formula	symmetry	case	observed	functional	remark	theoretical band gap [eV]
CuNb2CS2	P3m1, no. 156	-	-	DFT (r2SCAN)	-	0.00
indium(II) oxide (InO)	I4/mmm, no. 139	-	-	hybrid DFT (HSE06)	-	1.64
BiInSe3	R3m, no. 160	-	BiInSe3 (alloy, R-3m): band gap 0.85 eV (film, optical)	hybrid DFT (HSE06)	-	1.22
ZnTa2O6	Pbcn	-	band gap 4.36 eV	hybrid DFT (HSE06)	-	4.75
BaTb2O4	Pnma, no. 62	-	-	r2SCAN+rVV10	4f levels left out	3.75
Zr3SiC	Cmcm, no. 63	-	-	DFT (r2SCAN)	-	0.00
As2TeSe2	R-3m, no. 166	-	As2TeSe2 (amorphous): optical gap 1.01 eV (optical absorption edge)	HSE06 with spin-orbit coupling	-	0.53
BaLaCuSe3	Pnma, no. 62	-	-	hybrid DFT (HSE06)	-	1.98
BaMg2Ga2N4	P4/m, no. 83	-	-	hybrid DFT (HSE06)	-	2.88
rhombohedral BiAlO3	-	-	-	DD-r2SCANH with spin-orbit coupling	-	4.27
Mg5(AsO4)3F	P63/m, no. 176	-	-	DFT (r2SCAN)	-	4.42
Cu2Ga2SeS3	C2, no. 5	-	CuGaS1.5Se0.5 (alloy, I-42d): optical gap 2.14 eV (temperature not clearly stated, probably 77 K, absorption)	DD-r2SCANH with spin-orbit coupling	-	1.96
Cu2GaAlO4	P-3m1, no. 164	-	CuAl0.5Ga0.5O2 (alloy, R-3m): band gap 2.84 eV (optical absorption)	DD-RSH-CAM with spin-orbit coupling	-	3.66
Zn2OTe	I-42d	-	-	hybrid DFT (HSE06)	-	1.02
double perovskite tricalcium tellurate	-	-	-	DD-r2SCANH with spin-orbit coupling	-	7.02
ThNiSn	F-43m	-	-	hybrid DFT (HSE06)	-	0.57
BaLaGaO4	P212121, no. 19	-	-	DD-r2SCANH with spin-orbit coupling	-	6.70
PbTiO4	I41md, no. 109	-	-	hybrid DFT (HSE06)	-	2.52
Y2HfS5	Pnma, no. 62	-	-	r2SCAN+rVV10	-	1.51
AgCuZnSnTe4	I-4, no. 82	-	-	r2SCAN+rVV10	-	0.16
body-centered cubic molybdenum	-	no spin	Mo (Im-3m): band gap 0 eV (a metal, no gap)	DFT (r2SCAN)	-	0.00
CdSn2As2	R-3m, no. 166	-	-	DFT (r2SCAN)	-	0.00
TlCuZrS3	Cmcm	-	-	DFT (r2SCAN)	-	0.89
DyTiSbO6	P312	-	-	r2SCAN+rVV10	4f levels left out	3.38
TlIn5S8	Cm, no. 8	-	-	an optimally tuned hybrid with spin-orbit coupling	-	2.82
HfW7	P4/mmm, no. 123	-	-	DFT (r2SCAN)	-	0.00
AgPtO2	P2/m, no. 10	-	-	hybrid DFT (HSE06)	-	1.58
SnSeS	P3m1, no. 156	-	SnSeS (alloy, P-3m1): band gap 1.59 eV (nanostructure, diffuse reflectance)	HSE06+D3	-	1.63
enargite-type copper(I) tetrathiophosphate	-	-	-	an optimally tuned hybrid with spin-orbit coupling	-	2.36
Tm(SeO3)F	P21/c, no. 14	-	-	r2SCAN+rVV10	4f levels left out	4.80
LaGaTeO6	P312, no. 149	-	-	hybrid DFT (HSE06)	-	5.16
BeGa2Te4	I-4, no. 82	-	-	r2SCANh	-	1.74